Thermal expansion at 300 K: calculated and measured

γ-Ni2SiO4. Calculations give 5.8 10⁻⁶/K with r2SCAN+U and 5.8 10⁻⁶/K with r2SCAN+U, quasi-harmonic to first order. Measurements give 9.7 10⁻⁶/K (single crystal, 296 to 973 K, single-crystal X-ray diffraction).

half-Heusler MgAgSb. Calculations give 15.1 10⁻⁶/K with LDA, 16.18 10⁻⁶/K with PBEsol, 19.87 10⁻⁶/K with PET-OMAD-S (machine-learned potential) and 17.37 10⁻⁶/K with r2SCAN. Measurements give 21 10⁻⁶/K (300 to 693 K, high-temperature powder X-ray diffraction).

LaCrO3 (R-3c). Calculations give 7.7 10⁻⁶/K with r2SCAN+U. Experiment gives 9.2 10⁻⁶/K (rhombohedral).

cubic CdF2. Calculations give 17.48 10⁻⁶/K with PBEsol, 18.01 10⁻⁶/K with PET-OMAD-S (machine-learned potential), 15.89 10⁻⁶/K with r2SCAN and 14.87 10⁻⁶/K with LDA. In the lab it is 21 10⁻⁶/K (fluorite, 298 K), 22 10⁻⁶/K (fluorite, single crystal, 295 K) and 21.3 10⁻⁶/K (295 K, X-ray diffraction).

C-type Lu2Si2O7. Calculations give 2.3 10⁻⁶/K with fully quasi-harmonic phonons in HSE06 (with r2SCAN's k-mesh correction), 1.9 10⁻⁶/K with PBEsol, quasi-harmonic to first order, -1.973 10⁻⁶/K with PET-OMAD-S (machine-learned potential), 2 10⁻⁶/K with r2SCAN and 1.331 10⁻⁶/K with PBEsol. Measurements give 5.4 10⁻⁶/K (polycrystal, 295 to 1523 K, dilatometry up to 1250 °C).

MgB2SnO6 (R-3). Calculations give 6.793 10⁻⁶/K with PET-OMAD-S (machine-learned potential) and 6.756 10⁻⁶/K with PBEsol. Measurements give 19 10⁻⁶/K (along c).

CdAg (Pm-3m). Calculations give 21.32 10⁻⁶/K with PBEsol. Experiment gives 20 10⁻⁶/K (cubic, 298 K).

CdO (Fm-3m). Calculations give 12.71 10⁻⁶/K with PBEsol, 12.7 10⁻⁶/K with PET-OMAD-S (machine-learned potential), 12.3 10⁻⁶/K with r2SCAN, 14.02 10⁻⁶/K with PBE and 11.67 10⁻⁶/K with LDA. Experiment gives 13.2 10⁻⁶/K (293 K) and 13.4 10⁻⁶/K (NaCl type, mean coefficient on heating, labelled alpha-1000).

eulytine (Bi4Si3O12). Calculations give 6.2 10⁻⁶/K with r2SCAN. Experiment gives 7.09 10⁻⁶/K (ceramic, sintered at 900 °C).

PbF2 (Fm-3m). Calculations give 34.6 10⁻⁶/K with PET-OMAD-S (machine-learned potential), 25.8 10⁻⁶/K with PBEsol, 24.82 10⁻⁶/K with r2SCAN and 32.79 10⁻⁶/K with PBE. Measurements give 29 10⁻⁶/K (β, 300 K).

Ni3Sn4 (C2/m). Calculations give 13.7 10⁻⁶/K with r2SCAN. In the lab it is 13.7 10⁻⁶/K (monoclinic) and 14 10⁻⁶/K.

AlB2-type YB2. Calculations give 5.913 10⁻⁶/K with PBEsol, 6.7 10⁻⁶/K with r2SCAN, quasi-harmonic to first order, 7.388 10⁻⁶/K with PET-OMAD-S (machine-learned potential) and 6.7 10⁻⁶/K with r2SCAN. In the lab it is 9.4 10⁻⁶/K (along a, 300 to 900 K) and 8.5 10⁻⁶/K (along c, 300 to 900 K).